orthorhombic NiGeSe in Pca2₁
functional: r²SCAN
atomic volume: 16.2 Å³/atom

NaCuO in Cmcm
functional: HSE
calculated minimum direct energy gap: 2.59 eV

trigonal Na₃Li(SO₄)₂ in P3̄m1
functional: r2SCAN+rVV10
enthalpy of formation: -2.01 eV/atom

hexagonal LaRh₃Al₂ in P6/mmm
functional: GGA-PBEsol
atomic volume: 17.1 Å³/atom

orthorhombic Bi₂TiO₅ in Cmc2₁
functional: r²SCAN
calculated bandgap energy: 3.14 eV

alpha-CsPbI₃ in Pm3̄m
functional: HSE
calculated minimum direct energy gap: 1.89 eV

orthorhombic CeThN₂Te in Cmmm
functional: Boltzmann equation in r2SCAN
κl,avg (300 K, phonon BTE, r2SCAN): 6.26 W/(m K)

YNiGa in Pnma
functional: r2SCAN, from the optical spectrum
free-carrier plasma frequency ωp: 3.49 eV

trigonal In₄SiP in P3̄m1
functional: r2SCAN, from the optical spectrum
free-carrier plasma frequency ωp: 5.73 eV

trigonal Ca₄Hf₅N₈ in P3̄m1
functional: r2SCAN+rVV10
enthalpy of formation: -1.78 eV/atom

tetragonal Pb₃CO₅ in P4̄n2
functional: a learned potential, on a structure that the potential relaxed and DFT didn't
V_MLIP (MLIP-relaxed geometry, not DFT-relaxed): 20.34 Å³/atom
E_f (MLIP energy and geometry, not DFT-relaxed): -1.232 eV/atom
MLIP energy above competing phases (MLIP-relaxed structure, no DFT relaxation): 105 meV atom⁻¹
measured: Pb3CO5 (Pnma): volume = 16.12 Å³/atom (diffraction); Pb3CO5 (Pnma): formation enthalpy = -1.32 eV/atom (298 K)

orthorhombic TiO(SO₄) in P2₁2₁2₁
functional: r2SCAN+rVV10
net magnetic moment μ: 0.00 Bohr magnetons per atom

tetragonal AuAlTe₂ in I4̄2d
functional: r²SCAN
mass density: 6.63 g/cm^3
atomisation energy per atom: 3.23 eV/atom

monoclinic NaAlMoO₅ in Cc
functional: r²SCAN
net magnetic moment μ: 0.00 Bohr magnetons per atom

rhombohedral BaSn₃S₄ in R3m
functional: a fit to the RPA's screening (on r2SCAN's bands)
reciprocal screening length: 1.21 Å⁻¹

MgSb2O4 in P42/mbc, start: r²SCAN
functional: G0W0@r2SCAN
min. Eg^dir (G0W0, r2SCAN start): 4.15 eV
Eg,dir − Eg (G0W0 on r2SCAN): 0.00 eV

ScNi4Tl in F-43m
functional: r²SCAN
atomic volume: 13.5 Å³/atom

NaSnCl3 in R3c
functional: GGA-PBEsol
maximum longitudinal piezoelectric constant e33: 1.34 C/m²
hydrostatic piezoelectric coefficient dh: 63.5 pC/N
max. k_t²: 38.5 %
lowest principal piezoelectric d coefficient (E ∥ polar axis): 17.3 pC/N
largest squared coupling factor of the thickness-shear mode: 48.0 %
largest thin-film transverse piezoelectric coefficient e31,f: 1.11 C/m²

cubic La₃PbC in Pm3̄m
functional: r²SCAN
mass density: 7.30 g/cm^3
formation energy ΔEcp relative to the most competing phases: -26 meV atom⁻¹
N(EF): 0.49 per eV per atom

rutile MnF2 in P42/mnm
functional: r2SCAN+U
enthalpy of formation: -2.95 eV/atom
measured: formation enthalpy = -189 kcal/mol (single crystal, 298 K)

tetragonal Ca₂NiIrN₂ in P4₂/mnm
functional: r2SCAN+rVV10
planar-surface αs: 49 %
Q_LSP (−ε′/ε″) at 633 nm: 0.08
reflectance at 633 nm: 46 %

CuHgSeCl in Pbam
functional: r2SCAN+D4
smallest energy separation to the next band among states near the valence band maximum: 0.00 eV
lowest hole effective mass in any crystal direction: 0.36 mₑ
hole effective mass in the heaviest direction: 10.3 mₑ
splitting between the top two valence bands at the VBM: 0.09 eV

LiGaGe-type LiZnSb
functional: r²SCAN
mass density: 5.30 g/cm^3
formation energy ΔEcp relative to the most competing phases: -45 meV atom⁻¹
atomisation energy per atom: 2.31 eV/atom
measured: density = 5.222 g/cm³ (GaGeLi type)

hexagonal NaCa₂Cu₃Sb₃ in P6̄m2
functional: r²SCAN
atomic volume: 24.1 Å³/atom

tetragonal Ba(SCN)₂ in P4̄m2
functional: r²SCAN
mass density: 2.58 g/cm^3
atomisation energy per atom: 5.21 eV/atom

cubic Rb₃Al₄SbBr₁₂ in I23
functional: r2SCAN+rVV10
atomic volume: 33.3 Å³/atom

NaBa2As in R-3m
functional: HSE
atomic volume: 48.9 Å³/atom

cubic Li₂ZnAl in F4̄3m
functional: r2SCAN+rVV10
second-largest principal plasma energy ħω_p as a fraction of the largest: 1

orthorhombic Cs₂TiS₃ in Cmcm
functional: GW (G0W0@r2SCAN)
calculated bandgap energy: 2.68 eV

CsGaS2-mC16 in C2/c
functional: r2SCAN+rVV10
mass density: 3.67 g/cm^3
atomisation energy per atom: 3.75 eV/atom

orthorhombic Rb₃Au₇ in Cmmm
functional: r2SCAN+rVV10
mass density: 10.08 g/cm^3
formation energy ΔEcp relative to the most competing phases: -8 meV atom⁻¹
atomisation energy per atom: 3.17 eV/atom
N(EF): 0.22 per eV per atom

orthorhombic NaSi₂P₃ in Cmc2₁
functional: r2SCAN+rVV10
formation energy ΔEcp relative to the most competing phases: 87 meV atom⁻¹